BaHfN2 in P4/nmm; r2SCAN+rVV10; maximum acousto-optical figure of merit n⁶p²/(ρv³) for longitudinal sound waves 23.26 10⁻¹⁵ s³/kg; highest value of the Brillouin figure n⁷p²/(ρv) 209.2 10⁻⁹ m² s/kg; pressure coefficient of the mean refractive index 5.23 10⁻³ per GPa; highest photoelastic stress coefficient 21.5 per TPa
AgHgSF in Pmma, (011) slab; r²SCAN; surface energy σ 0.3 J/m²
Te2O5 in P21; HSE; κ_L along the highest-κ_L direction (BTE, HSE06, 300 K) 8.66 W/m-K
SnClF in Pnma; HSE06+D3; theoretical smallest direct gap 4.23 eV; calculated density 4.36 g cm⁻³; energy above the convex hull of competing phases -4 meV/atom
Ag2S in Cmcm, (021) slab; r2SCAN+rVV10 (remark: perhaps lowered by a distortion); surface energy σ 0.5 J/m²
Zr3Sn7O20 in Cmmm; r²SCAN; electronic part of the relative permittivity (ε_el) 4.24; lowest zone-centre optical mode frequency 69 cm-1; max. Gamma-point phonon frequency (incl. LO/TO splitting) 764 cm-1; mean infrared-active phonon frequency 259 cm-1
orthorhombic inverse perovskite Sr3SiO; G0W0@r2SCAN; G0W0 onset of fast impact ionisation for electrons 3.69 eV; theoretical G₀W₀ QP energy gap taken as input to the ionization rates 0.95 eV; G0W0 onset energy for rapid impact ionization by hot holes 6.4 eV; hot-electron lifetime 15 eV above the conduction band edge (G0W0) 0.33 fs; vs lab value: band gap 0.84 eV (powder, diffuse reflectance)
SnSiTe3 in P-31m, (10-13) slab; r2SCAN+rVV10; work function Φ 5.0 eV
Cr3IrN in Pm-3m; r²SCAN; heat of formation -0.4 eV/atom
BaIn2 in Imma, spin-orbit: if heavy; anisotropic Eliashberg theory in r2SCAN; anisotropic Migdal–Eliashberg critical temperature T_c (r²SCAN, SOC-corrected where applicable) 0.0 K
LaHfRh in P4/nmm; r2SCAN+rVV10; magnetic moment 0.0 μ_B/atom
orthoferrite TmFeO3; HSE; highest zone-centre vibrational wavenumber from HSE06, excluding the LO shift 671 cm-1; integrated molar absorption coefficient of the strongest IR line at the HSE06 level 940 km/mol per formula unit; volume-normalized sum of all IR mode intensities calculated with HSE06 89.73 km/mol per Å³; HSE06 intensity of the strongest IR band as a share of the total IR intensity 19 %; HSE06 frequency of the most intense IR mode 318 cm-1
SnSi2O6 in C2/c; r²SCAN; bulk modulus B 109 GPa
SrMgCu10 in Pmmm; r²SCAN; photon-energy span of the hyperbolic band 0.00 eV; C* (CIE L*C*h) 7; lightness in CIE L*a*b* colour space 84.4; a* (+ red, − green) 3; CIE b* 6; plasma energy (minimum over polarisation directions) 4.80 eV
rhombohedral K2Sn2O3 in R-3m; HSE; heat of formation -1.4 eV/atom
Co2SbTe2 in P63/mmc; r2SCAN+rVV10; degree of current spin polarization (negative when minority-spin dominated) 0.00 %; root mean square Fermi velocity 4.93 10⁵ m/s; minimum plasma frequency over all directions 2.35 eV; ρλ figure of merit 15.9 10⁻¹⁶ Ω m²; ρ_0λ along the optimal transport axis 12.1 10⁻¹⁶ Ω m²; resistivity–mean free path product along the least favorable axis 42.6 10⁻¹⁶ Ω m²
chalcopyrite AgAlTe2; r2SCAN+rVV10; magnetic moment 0.0 μ_B/atom
Sc2TiN3 in Immm; r²SCAN; calculated density 4.68 g cm⁻³; energy above the convex hull of competing phases 12 meV/atom; energy of cohesion 6.61 eV/atom; total DOS at the Fermi energy 0.24 per eV per atom
Y4Ga4O11 in P1; r²SCAN; cell volume per atom 12 Å3/atom
BeGeP2 in I-42d; perturbation theory (r2SCAN); ε_inf specified in the AMSET settings 9.6
2H-SnS2 in P-3m1; r2SCAN+rVV10; lattice thermal conductivity κ_a at 300 K from r2SCAN BTE calculations 16.11 W/m-K; κ_ph(300 K) parallel to b from the Peierls–Boltzmann equation at the r²SCAN level 16.11 W/m-K; lattice thermal conductivity along the c axis at 300 K (BTE, r2SCAN) 2.30 W/m-K; phonon mean free path at 50% cumulative lattice thermal conductivity at 300 K (BTE, r2SCAN) 64.9 nm; Tr(κ_L)/3 of the isotopically pure material at 300 K (BTE, r2SCAN functional) 11.72 W/m-K; τ_4ph⁻¹/τ_tot⁻¹ for heat-carrying modes (r2SCAN-BTE, T = 300 K) 4.2 %; vs lab value: SnS2 (P-3m1): thermal conductivity 3.45 W/(m K) (nanostructure, 16 nm, in the basal plane, 295 K, microfabricated thermoelectric measurement platform)
RbAuO2 in Cmcm; r²SCAN; cell volume per atom 22 Å3/atom; vs lab value: volume 20.89 Å³/atom (diffraction)
β-Mg3As2 in P-3m1, temperature: 300; Boltzmann equation in the hybrid HSE06; mean phonon thermal conductivity at 300 K from Boltzmann transport with the HSE06 hybrid functional 1.92 W/m-K; lattice thermal conductivity along the least conductive direction at 300 K (BTE, HSE06) 1.83 W/m-K; κ_L anisotropy (max/min) at 300 K from the HSE06 phonon BTE 1.15; mode-averaged relative phonon linewidth ⟨Γ/ω⟩ (HSE06 + BTE, 300 K) 4.94 %; HSE06 BTE fraction of phonon thermal conductivity arising from intermode tunneling at 300 K 11.11 %
LaRhO3 in Pnma; DD-r2SCANH with spin-orbit coupling; theoretical electronic band gap 1.7 eV; vs lab value: band gap 1.6 eV (perovskite, approximate value)